DFT results

Formula  Symmetry  experiment  Functional  Remark  Result
Na3LiMg2Zn2F12  I41/acd  -  DFT-r2SCAN  -  B_0 50 GPa
Sr2ZnO3  #71  -  DFT-r2SCAN  -  E_form -2.5 eV/atom
omega-FeCu2Al7  -  -  DFT-r2SCAN  -  E_form -0.2 eV/atom
Ru5Os3PdPt  Pm  -  HSE06+D3  -  E_form 0.0 eV/atom
Rb2NaNbF6  #14  -  DFT-r2SCAN  the magnetic order is undecided  net magnetic moment μ 0.2 μB/atom
MgGa2S4 (magnesium thiogallate)  #62  MgGa2S4 (C2/c): volume = 20.81 Å³/atom (diffraction)  r²SCAN+rVV10  -  volume 19 Å³ per atom
WC-type vanadium nitride  #187  VN (NaCl type, Fm-3m): shear modulus = 142 GPa, Young's modulus = 357 GPa  DFT (LDA)  -  shear modulus G 292 GPa; tensile modulus 700 GPa
Fe5O8  #12  -  r²SCAN+U  -  shear modulus G 61 GPa; tensile modulus 162 GPa